DFT results

DFT-HSE06 gives Rb4AuICl2 (P2/m, no. 10) a lattice constant a of 8.500 Å, a lattice constant b of 4.905 Å and a lattice constant c of 8.622 Å. DFT-r2SCAN gives Mg7ScRh2Ag6 (I4mm, no. 107) (remark: doubtful: the k-mesh, or the interpolation on it, may be too coarse) a lattice constant a of 4.539 Å and a lattice constant c of 27.01 Å. DFT-r2SCAN predicts that a Ga-on-In substitution (Ga_In) in Hf2TiInC (P2/m, no. 10) (1/6 substitution) has a lattice constant a of 4.219 Å, a lattice constant b of 4.459 Å, a lattice constant c of 4.530 Å, a mean distance from the doped site to its 12 nearest neighbours of 3.086 Å and a change in volume per atom of -1.017 %. DFT-r2SCAN predicts that Sn substituting for In (site 1 of 3) in ScIn3GaN5 (R3m) (1 in 9) has a lattice constant a of 3.455 Å, a lattice constant c of 42.29 Å, a mean distance from the doped site to its 4 nearest neighbours of 2.084 Å and a change in volume per atom of 0.448 %. DFT-r2SCAN predicts that a Ru-on-Fe substitution (Ru_Fe) in FeCoPt2 (Cmmm, no. 65) (1/8 substitution) has a lattice constant a of 5.420 Å, a lattice constant b of 7.489 Å, a lattice constant c of 2.708 Å, a mean distance from the doped site to its 12 nearest neighbours of 2.695 Å and a change in volume per atom of 0.568 %. DFT-r2SCAN gives an As-on-Ge substitution (As_Ge) (site 1 of 4) in Ge2Si3C2 (R3m, no. 160) (1/12 substitution) a lattice constant a of 3.438 Å, a lattice constant c of 61.30 Å, a mean distance from the doped site to its 4 nearest neighbours of 2.315 Å and a change in volume per atom of -0.349 %. DFT-r2SCAN gives a Ge-on-Al substitution (Ge_Al) in AlB2As3 (I-4m2, no. 119) (1/9 substitution) a lattice constant a of 3.556 Å, a lattice constant c of 15.70 Å, a mean distance from the doped site to its 4 nearest neighbours of 2.423 Å and a change in volume per atom of -0.008 %. DFT-r2SCAN gives a vanadium-on-Cr substitution in Ti2CrIr (Fm-3m, no. 225) (12.5% V doping) a lattice constant a of 6.142 Å, a mean distance from the doped site to its 8 nearest neighbours of 2.695 Å and a change in volume per atom of 0.402 %. DFT-r2SCAN predicts that Nb2V3Al (R-3m, no. 166) has a lattice constant a of 4.907 Å and a lattice constant c of 13.13 Å. DFT-HSE06 predicts that Cd4S3Te (R3m, no. 160) has a lattice constant a of 4.275 Å, a lattice constant c of 42.06 Å, a density of 5.040 g/cm³, a mean distance to the nearest neighbour of 2.577 Å and a shortest distance between two atoms of 2.533 Å. DFT-PBEsol gives an Au-on-Ni substitution (Au_Ni) in Fe4NiAl5 (P4/mmm, no. 123) (1/4 substitution) a lattice constant a of 2.875 Å, a lattice constant c of 14.18 Å, a mean distance from the doped site to its 8 nearest neighbours of 2.607 Å and a change in volume per atom of 1.687 %. DFT-r2SCAN predicts that a Cd-on-Sn substitution (Cd_Sn) (6-fold site) in CaSn2 (R-3m, no. 166) (1/16 substitution) has a lattice constant a of 4.513 Å, a lattice constant c of 31.29 Å, a mean distance from the doped site to its 6 nearest neighbours of 2.994 Å and a change in volume per atom of -0.536 %. DFT-r2SCAN predicts that YNbIr2Sb2 (Pmn21, no. 31) has a lattice constant a of 4.497 Å, a lattice constant b of 9.025 Å, a lattice constant c of 6.358 Å, a density of 10.42 g/cm³, a mean distance to the nearest neighbour of 2.638 Å and a shortest distance between two atoms of 2.498 Å. DFT-r2SCAN predicts that a Ta-on-Nb substitution (Ta_Nb) (site 4 of 4) in Nb15Rh (Pm-3m, no. 221) (1/30 substitution) has a lattice constant a of 6.560 Å, a mean distance from the doped site to its 8 nearest neighbours of 2.845 Å and a change in volume per atom of -0.007 %. DFT-r2SCAN predicts that an Al-on-Ga substitution (Al_Ga) in Ti4GaSn (P-6m2, no. 187) (1/6 substitution) has a lattice constant a of 4.625 Å, a lattice constant c of 5.558 Å, a mean distance from the doped site to its 11 nearest neighbours of 2.879 Å and a change in volume per atom of 0.225 %. DFT-r2SCAN predicts that a Sn-on-Ga substitution (Sn_Ga) in GaAl3N3P (Cm, no. 8) (1/4 substitution) has a lattice constant a of 12.53 Å, a lattice constant b of 3.253 Å, a lattice constant c of 5.831 Å, a mean distance from the doped site to its 4 nearest neighbours of 2.447 Å and a change in volume per atom of 3.059 %. DFT-r2SCAN predicts that Mo substituting for W in WSi2O6 (C2/c) (1 in 4) has a lattice constant a of 9.866 Å, a lattice constant b of 8.530 Å, a lattice constant c of 5.111 Å, a mean distance from the doped site to its 6 nearest neighbours of 2.062 Å and a change in volume per atom of 0.016 %. DFT-r2SCAN predicts that MgPdF6 (R-3) has a lattice constant a of 4.953 Å, a lattice constant c of 13.55 Å, a density of 4.236 g/cm³, a mean distance to the nearest neighbour of 1.923 Å and a shortest distance between two atoms of 1.914 Å. In experiments on it, a = 4.98 Å (powder) and the density is 4.21 g/cm³ (LiSbF6 type, X-ray). DFT-r2SCAN predicts that a Cu-on-Au substitution (Cu_Au) in Au12Ge (Im-3, no. 204) (1/24 substitution) has a lattice constant a of 7.719 Å, a mean distance from the doped site to its 11 nearest neighbours of 2.816 Å and a change in volume per atom of -1.126 %. DFT-HSE06 gives Al substituting for In in InNbO4 (P2/c) (12.5% Al) a lattice constant a of 4.796 Å, a lattice constant b of 5.753 Å, a lattice constant c of 5.110 Å, a mean distance from the doped site to its 6 nearest neighbours of 1.973 Å and a change in volume per atom of -2.190 %. DFT-r2SCAN predicts that ScTi5N6 (C2/m, no. 12) has a lattice constant a of 5.229 Å, a lattice constant b of 9.059 Å and a lattice constant c of 5.234 Å. DFT-r2SCAN predicts that a Fe-on-Al substitution (Fe_Al) in NiAs-type AlP (1/18 substitution) has a lattice constant a of 3.591 Å, a lattice constant c of 5.677 Å, a mean distance from the doped site to its 6 nearest neighbours of 2.500 Å and a change in volume per atom of -0.493 %. DFT-r2SCAN predicts that an As-on-P substitution (As_P) (site 1 of 2) in α-P3N5 (C2/c, no. 15) (1/12 substitution) has a lattice constant a of 8.179 Å, a lattice constant b of 5.847 Å, a lattice constant c of 9.267 Å, a mean distance from the doped site to its 4 nearest neighbours of 1.744 Å and a change in volume per atom of 1.347 %. DFT-PBEsol gives CoNiCu2 (R3m, no. 160) a lattice constant a of 2.477 Å and a lattice constant c of 24.48 Å.